- rock-salt TiC, +0.75% biaxial strain in the (001) plane: GFN1-xTB (tight binding) average volume per atom 9.9 A^3/atom; vs experimental value: unstrained TiC (Fm-3m): volume 10.13 Å³/atom (diffraction)
- rhombohedral AlScO3 (R-3, no. 148), R3 order with 64% unlike pairs: DFT-PBE average volume per atom 10.3 A^3/atom; vs experimental value: AlScO3 (Pnma): volume 9.30 Å³/atom (283 K, diffraction)
- rhombohedral PtSiCSn (R3m, no. 160), at 16 GPa: optB88-vdW average volume per atom 14.4 A^3/atom
- tetragonal ZnSnO2 (P4/nmm, no. 129): PBE+D3(BJ) average volume per atom 14.8 A^3/atom